Within vdW-DF3-opt1, the (001) face of MoNi2 (space group I4/mmm) (film thickness 21.5 Å) is found to have a workfunction of 4.49 eV. Within hybrid DFT (HSE06), a neutral La-on-Rh antisite in La2Rh3Ge (space group R-3m) (24-atom cell, from the pure elements) (remark: doubtful: it includes the strain energy of another functional's geometry) is found to have a ΔEf of 3.36 eV. MgTl2SnS4 (space group I-42m) was studied in HSE12s+SOC, where its theoretical largest gap near EF equals 1.181 eV and its theoretical energy separation between the highest filled and lowest empty states equals 1.181 eV. Lu3Au3Sb4 (space group I-43d) was studied in hybrid DFT (HSE06), where its theoretical largest gap near EF equals 0.985 eV and its theoretical energy separation between the highest filled and lowest empty states equals 0.985 eV. Within hybrid DFT (HSE06), Y_La (12-fold site) in La5Ag2Sn (space group I4/mcm) (1-in-20 replacement) is found to have a DOS near EF (about ±0.4 eV) of 0.925 states/eV per atom. C3NH5Br (space group P-1) was studied in DFT (LDA) (remark: doubtful: it relaxed to a cell whose proportions differ from the given one's by over 8%), where its volume per atom equals 9.8 Å^3/atom. Measurements on it find a volume of 10.66 Å³/atom (100 K, diffraction). Zr_Hf (site 2 of 2) in ordered HfAs0.5P0.5 (space group R3m) (1-in-26 replacement) was studied in hybrid DFT (HSE06), where its ΔE_sub equals -0.39 eV. The (100) face of CrAu8Ag2 (space group P-1) (film thickness 9.8 Å) was studied in DFT (PBEsol) (remark: not the ground state), where its DOS near EF (about ±0.2 eV) equals 0.410 states/eV per atom, its near-EF spin polarization equals 0.31 % and its maximum site-projected spin moment equals 3.606 μ_B. The (010) face of Ba2AlSiP (space group P2_1/m) (film thickness 4.3 Å) was studied in optPBE-vdW, where its valence band maximum below the vacuum level equals 2.32 eV. MgNb2Ir3 (space group P4/mmm) was studied in DFT (LDA), where its DOS near EF (about ±0.2 eV) equals 0.803 states/eV per atom. As_S in CdHg2SSe2 (space group Cm) (1-in-6 replacement) was studied in r2SCAN+D4 (remark: doubtful), where its M_tot per cell equals 0.391 μ_B and its maximum site-projected spin moment equals 0.085 μ_B. CrIr2Zn (space group P4/mmm) was studied in DFT (r2SCAN), where its DOS near EF (about ±0.2 eV) equals 0.634 states/eV per atom and its average Fermi velocity equals 5.180 10⁵ m/s.